Simulation summary

crystal, space group, measured, functional, mean atomic volume [Å³/atom]
triclinic C17H19ClO, P-1, -, r²SCAN+rVV10, 9.0
Tl3U3TiS8, R-3m, -, r²SCAN+rVV10, 26.9
SrLaPd5Ge2, P4/mmm, -, r2SCAN, 19.3
hexagonal Al3Au2Y3, P-62m, -, r2SCAN, 22.4
monoclinic InAu4Sb, P2/c, -, r2SCAN, 21.4
Ca3Rh2Zn9, Immm, -, r2SCAN, 17.8
Hf3TiIr12, P4/mmm, -, r2SCAN, 15.1
tetragonal Pd2Pr2O5, P42/m, -, r2SCAN, 13.8
orthorhombic Bi7Pd2Ba3, Cmmm, -, r²SCAN+rVV10, 31.6
orthorhombic Pt4Sc5Ge6, Immm, -, r2SCAN, 17.5
monoclinic Ga2Te2ICl, Cm, -, r²SCAN+rVV10, 34.1
hexagonal Zr5SiSb3, P63/mcm, -, r2SCAN, 21.0
Sr2NF, R3m, -, r2SCAN, 19.0
orthorhombic Au2LaSi, Cmcm, -, r2SCAN, 20.9
rhombohedral lead metagermanate (PbGeO3), R-3, "volume 17.08 Å³/atom (293 K, diffraction)", r2SCAN, 17.1
rhombohedral TlLi2NaBr6, R3, -, r²SCAN+rVV10, 26.4